DFT results

WC run on ordered In0.5Ga0.5N (I-42d) (remark: doubtful: it includes the strain energy of another functional's geometry) finished: energy relative to the P-6m2 structure = -289.0 meV/atom
GLLB-SC run on Na2GeO3 (Cmc21), +3% biaxial strain in the (001) plane finished: hole mass (harmonic mean over directions) = 3.780 m_e
PBE run on ordered CuSn0.5Ge0.5O3 (R3) finished: formation energy = -1.04 eV/atom
MS2 run on ordered Ba0.5Sr0.5NbO3 (P4/mmm) finished: density of states within about 0.2 eV of the Fermi level = 0.258 states/eV per atom
r2SCAN run on ordered Hf0.25Ti0.75Si2 (Amm2), +6.75% shear strain between [100] and [010] finished: density of states within about 0.4 eV of the Fermi level = 0.266 states/eV per atom, energy relative to the unstrained cell = 29.11 meV/atom, shear stress = 9.315 GPa
vdW-DF-cx run on BaSrTi2O6 (P4/mmm), +1.5% shear strain between [110] and [001] (remark: doubtful) finished: hole mass (harmonic mean over directions) = 1.131 m_e
revTPSS run on body-centered cubic Mo finished: volume = 15.5 Å³/atom [experimental value: volume = 15.57 Å³/atom (diffraction)]
PBEsol run on Ce2BeAs2Te (P-6m2) finished: elastic constant C11 = 58.06 GPa, elastic constant C12 = 31.09 GPa, elastic constant C13 = 37.13 GPa, elastic constant C33 = 81.25 GPa, elastic constant C44 = -8.97 GPa, largest spin moment on one atom = 0.879 μB
CHGNet 0.3.0 (machine-learned potential) run on Co3O4 (Fd-3m), +3% biaxial strain in the (001) plane finished: lowest optical phonon at the zone centre (negative if imaginary) = 96.88 cm⁻¹
PET-OMat-S (machine-learned potential) run on half-Heusler FeTaSb (remark: without LO-TO splitting) finished: highest zone-center phonon = 261 cm-1
WC run on Mn2P (P-62m), no spin (remark: doubtful: it includes the strain energy of another functional's geometry) finished: energy relative to the ferromagnetic start = 81.86 meV per Mn atom
HSE06@PBE run on chalcopyrite GaAgTe2 finished: calculated smallest direct gap = 1.079 eV [experimental value: band gap = 1.32 eV (chalcopyrite, 300 K)]
PBE run on CuNiPt2 (P-6m2) finished: formation energy = -0.06 eV/atom
PBE+D3(BJ) run on ordered W0.75Mo0.25Se2 (Imm2), -4.5% biaxial strain in the (010) plane, other dimensions held finished: calculated smallest direct gap = 0.930 eV
r2SCAN run on SnInTe2 (P4/mmm), +0.5% biaxial strain in the (001) plane (remark: without LO-TO splitting) finished: highest zone-center phonon = 99 cm-1
r²SCAN+D3(BJ)-ATM run on w-AlN, +2.4% shear strain between [0001] and [1-100] finished: static dielectric constant = 8.1 [experimental value: unstrained AlN (wurtzite, P63mc): static permittivity = 9.14 (300 K, reflectivity)]
PET-MAD-S 1.6 (machine-learned potential) run on CuTe (F-43m) finished: shear modulus (Hill average) = 14.71 GPa, Young's modulus (Hill average) = 40.98 GPa, elastic constant C11 = 76.85 GPa, elastic constant C12 = 57.27 GPa, elastic constant C44 = 19.33 GPa, Poisson's ratio (Hill average) = 0.393
PET-OMat-S (machine-learned potential) run on tetragonal PdBi2 (remark: doubtful: it includes the strain energy of another functional's geometry) finished: formation energy = -0.18 eV/atom
PBEsol run on ZrSe2, sheet, +1.5% uniaxial strain in its plane, at right angles to a shortest lattice vector finished: energy relative to the unstrained cell = 1.830 meV/atom, uniaxial stress, positive in tension = 0.972 N/m
HSE06@PBE run on Ge2Sb2S5 (Cm), +0.8% uniaxial strain along [001] (remark: doubtful: the cells may differ in a second way, such as a distortion that only some of them made, so their differences needn't come from the stated change) finished: calculated band gap = 0.62 eV
PBEsol run on Fe3C4 (Fd-3m) finished: density = 5.568 g/cm³, mean distance to the nearest neighbour = 1.840 Å, lattice constant a = 8.012 Å, mean distance from the C site to its 4 nearest neighbours = 1.927 Å
r²SCAN+rVV10 run on SnHfO4 (Cmmm), at 8 GPa (remark: doubtful: it includes the strain energy of another functional's geometry) finished: enthalpy relative to the I41/a structure = -4.100 meV/atom
rev-vdW-DF2 run on HgAsNI2 (Amm2) finished: electron effective mass = 0.79 m_e
GFN1-xTB (tight binding) run on SnSi11 (Cm) finished: volume = 22.6 Å³/atom
SevenNet-0 (machine-learned potential) run on Co3Mo (Pm-3m) (remark: without LO-TO splitting) finished: highest zone-center phonon = 226 cm-1
MACE-MPA-0 (machine-learned potential) run on Al4CuAg (P4/mmm) finished: shear modulus (Hill average) = 19.66 GPa, Young's modulus (Hill average) = 54.13 GPa, elastic constant C11 = 125.8 GPa, elastic constant C12 = 33.30 GPa, elastic constant C13 = 68.78 GPa, elastic constant C33 = 73.73 GPa
rVV10 run on GeSb2S4 (R3m) finished: formation energy = -0.35 eV/atom
PBE run on MgCaSi (Pnma) finished: lattice constant a = 7.464 Å, lattice constant b = 4.442 Å, lattice constant c = 8.295 Å, density = 2.233 g/cm³, mean distance to the nearest neighbour = 2.860 Å, shortest distance from Si to its first shell of neighbours = 2.745 Å [experimental value: a = 7.441, b = 4.41, c = 8.292 Å (100 K, diffraction, on the paper's own axes)]
AM05 run on ordered CoNiSi0.5Ge1.5 (Pm), on the lattice of Pd2Ni2SiGe3 finished: density of states within about 0.2 eV of the Fermi level = 0.526 states/eV per atom
PBE+D3(BJ) run on InB2As3 (P-3m1), at 4.5 GPa finished: lattice constant a = 3.328 Å, lattice constant c = 20.21 Å, density = 6.190 g/cm³, mean distance to the nearest neighbour = 2.108 Å, mean distance from the In site to its first shell of neighbours = 2.357 Å
PBEsol run on TiGeSiN4 (Cm) finished: volume = 9.7 Å³/atom
PBE run on rock-salt MgS (Fm-3m) finished: static dielectric constant = 16.3 [experimental value: static permittivity = 11 (rock salt)]